Simulation summary

1. BaS2 in C2/c, +3% isotropic strain within the (001) plane: PET-OMAD-S+D3(BJ) (machine-learned potential) volume 27.9 Å3/atom; vs experiment: unstrained BaS2 (C2/c): volume = 29.04 Å³/atom (diffraction)
2. TlAl2CAs in P4mm, +3% isotropic strain within the (001) plane: revTPSS strain energy 13.16 meV atom⁻¹, average in-plane stress (tensile positive) 3.362 GPa
3. Ga2AlSbAs2 in Imm2: PBE D_calc 4.700 g/cm³, nearest-neighbor distance averaged over all atoms 2.536 Å, lattice constant a 4.180 Å, cell parameter along the b axis 4.186 Å, c-axis lattice parameter 17.69 Å, average Sb-site bond length (4 nearest neighbors) 2.645 Å
4. HfZr2TiO8 in I-4: WC (remark: doubtful: it includes the strain energy of another functional's geometry) ΔEf -3.50 eV/atom
5. Mg4PI5 in P-62m: PBE volume 35.8 Å3/atom
6. ZrMoS4 in P2/m: LDA electronic DOS in a window of about ±0.2 eV centered on the Fermi energy 0.606 states/eV per atom
7. KLaAl2Ge2 in Pmm2: r2SCAN electronic DOS in a window of about ±0.2 eV centered on the Fermi energy 0.381 states/eV per atom
8. L12 Cu3Au in Pm-3m, on the lattice of Co3Au: PET-OMat-S (machine-learned potential) shear modulus (VRH average) 53.50 GPa, modulus of elasticity (Hill average) 146.7 GPa, elastic tensor component C11 228.9 GPa, elastic tensor component C12 169.4 GPa, elastic tensor component C44 79.17 GPa, Poisson's ratio νH in the Hill approximation 0.371; vs experiment: unstrained Cu3Au (L1_2, Pm-3m): C12 = 135 GPa (single crystal, 298 K); unstrained Cu3Au (Pm-3m): C44 = 66.3 GPa (single crystal); unstrained Cu3Au (fcc, Fm-3m): Young's modulus = 114.74 GPa (polycrystal); unstrained Cu3Au (fcc, Pm-3m): C11 = 190.7 GPa (single crystal, ordered)
9. TiSiC2 in P3m1: PET-OMat-S (machine-learned potential) ΔEf -0.15 eV/atom
10. Li2PbGeS4 in I-4, -3% biaxial strain in the (001) plane, other dimensions held: PBEsol me* 0.82 m₀
11. Cu3In2ScO6 in P-3m1: PBEsol me* 0.50 m₀
12. monoclinic HfO2 in P21/c, +1% uniaxial strain along [010]: PBE (remark: doubtful) directionally averaged hole effective mass (harmonic mean) 2.472 m₀